First-principles data

monoclinic AlNbO4 [C2/m], temperature: 300, grain: 20, mass of: Al, mass: 93.0 by Boltzmann equation in the hybrid HSE06, with Al's mass set to 93 -> κl,avg (grain size 20 nm, T = 300 K, BTE/HSE06, mass of one species changed) 4.87 W/m-K
cubic Ga4SbP3 [P-43m, No. 215] by HSE -> average volume per atom 22.4 A^3/atom
orthorhombic Pm2Se3 [Pnma, No. 62] by r²SCAN -> crystal density 6.63 g cm⁻³, energy relative to the most stable decomposition products -83 meV atom⁻¹
Sc3SbSe2 [P-3m1] by r2SCAN with the coupling to phonons -> electronic specific heat coefficient γ calculated with r2SCAN 11.64 mJ/(mol K²)
tetragonal LaC [I4/mmm, No. 139] by r²SCAN -> width of the photon-energy interval showing hyperbolic behaviour 0.43 eV, chroma √(a*² + b*²) 16, perceptual lightness L* 75, a* 1, b* (yellowness/blueness) 15.7, lowest of the three principal plasma energies 2.94 eV
trigonal Ni2Se3 [P-31c, No. 163] by r2SCAN+rVV10 -> net magnetic moment μ 0.06 μ_B/atom
D022 HfGa3 [I4/mmm] by r²SCAN -> formation enthalpy -0.42 eV per atom; vs experiment: formation enthalpy -169.6 kJ/mol (298 K, direct synthesis calorimetry)
tetragonal TiTaMo [P4/nmm, No. 129] by r²SCAN -> formation enthalpy -0.10 eV per atom
trigonal MgZnO2 [P3m1, No. 156] by ensemble Monte Carlo (on r2SCAN's valleys corrected by HSE06) -> maximum of the electron velocity–field curve 2.68 10⁷ cm/s, field required for 90% of maximum electron velocity 340 kV/cm, μe along the field (Monte Carlo) 380 cm²/(V s), average electron energy at 300 kV/cm 0.221 eV, electron v_avg from x = 0 to 50 nm under an applied field of 300 kV/cm 2.04 10⁷ cm/s, electron drift velocity at 300 kV/cm 2.20 10⁷ cm/s
hexagonal ZrRuSi [P-62m, No. 189] by r²SCAN -> net magnetic moment μ 0.00 μ_B/atom
orthorhombic Ag2HgGeSe2S2 [Pmn21, No. 31] by HSE -> computed band gap 0.83 eV
hexagonal Ti2Ge [P63/mmc, No. 194] by r²SCAN -> width of the photon-energy interval showing hyperbolic behaviour 0.00 eV, chroma √(a*² + b*²) 5, perceptual lightness L* 77, a* -3, b* (yellowness/blueness) 4, lowest of the three principal plasma energies 1.17 eV
orthorhombic Ru3PdGa4 [Pmmm, No. 47] by r2SCAN+rVV10 -> crystal density 10.57 g cm⁻³, energy relative to the most stable decomposition products 3 meV atom⁻¹, cohesive energy 5.05 eV per atom, electronic density of states at the Fermi level N(EF) 0.31 per eV per atom
tetragonal Ni5Pd4 [I4/mmm, No. 139] by GGA-PBEsol -> mean current spin polarization ⟨P⟩ (e-ph scattering only) 83 %, highest spin polarisation of the phonon-limited conductivity along any direction 83 %, magnitude of the average transport spin polarization (electron–phonon scattering only) 83 %, smallest principal value of the phonon-limited resistivity tensor at 300 K 2.50 μΩ·cm
cubic BaFeO3 [Pm-3m, No. 221] by r2SCAN+U -> formation enthalpy -2.16 eV per atom
Hf3TiC4 [Pm-3m] by r2SCAN, for the best-conducting or the mean polarisation (remark: above a zero of ε1 at 1.01 eV that is too damped to count) -> first plasmon energy Ep (best-conducting or mean polarisation) 10.29 eV
ScAlO3 perovskite by r²SCAN -> ε∞ 4.11, lowest zone-centre optical mode frequency 151 1/cm, top of the phonon spectrum at Γ with the LO–TO correction applied 813 1/cm, average frequency of the IR-active modes 284 1/cm
rhombohedral InSbF6 [R-3, No. 148] by r2SCAN+rVV10 -> formation enthalpy -2.42 eV per atom
Sn2IF3 [C2221] by HSE -> net magnetic moment μ 0.00 μ_B/atom
zinc blende CdTe [F-43m, No. 216], temperature: 300, mass of: Te, mass: 209.0 by Boltzmann equation in r2SCAN, with Te's mass set to 209 -> r2SCAN Boltzmann-transport lattice thermal conductivity κ_lat at 300 K, averaged over x, y and z, with the mass of one element artificially changed 6.57 W/m-K, lattice thermal conductivity along the most conductive direction at 300 K (BTE, r2SCAN, atomic mass of one element changed) 6.57 W/m-K, lowest directional κL at 300 K (r2SCAN, phonon BTE, mass of one element altered) 6.57 W/m-K, ratio of κph along the most conductive direction to that along the least conductive at 300 K with one element assigned a different mass (Boltzmann transport, r²SCAN meta-GGA) 1.00, mean phonon thermal conductivity of the isotopically pure crystal at 300 K from the Boltzmann transport equation in r2SCAN, with the mass of one element altered 6.70 W/m-K, mean phonon Γ/ω at 300 K (r2SCAN BTE, atomic mass of one species altered) 1.90 %
triclinic V5C2 [P-1, No. 2] by PBEsol with the coupling to phonons -> γ 13.02 mJ/(mol K²)
hexagonal SrIn2As2 [P63/mmc, No. 194] by r²SCAN (remark: without scattering by electrons) -> aa component of the lattice thermal conductivity tensor at 300 K (BTE with r2SCAN force constants) 5.56 W/m-K, b-axis κl at T = 300 K obtained by solving the BTE with the r²SCAN functional 5.56 W/m-K, κL along c at 300 K (r2SCAN-BTE) 4.08 W/m-K, mean κ_lat at 300 K with no phonon–isotope scattering (r2SCAN phonon BTE) 5.08 W/m-K, maximum directional lattice thermal conductivity at 300 K from the Boltzmann transport equation with r2SCAN 5.56 W/m-K
monoclinic Zr8C4N3 [C2/m, No. 12] by r2SCAN+rVV10 -> ratio of the second-largest to the largest principal plasma energy 0.93, total solar absorptance of a smooth, flat surface 49 %, T_vis (daylight, 10 nm thick film) 37 %, localised surface plasmon Q factor (−ε1/ε2) for 1064 nm light 0.20, optical reflectance for 1064 nm light 62 %, absolute reflectance anisotropy between polarizations at 1064 nm 12 points
orthorhombic Ba2In2Se5 [Pbca, No. 61] by r2SCAN+rVV10 -> electron band mass 0.30 m_0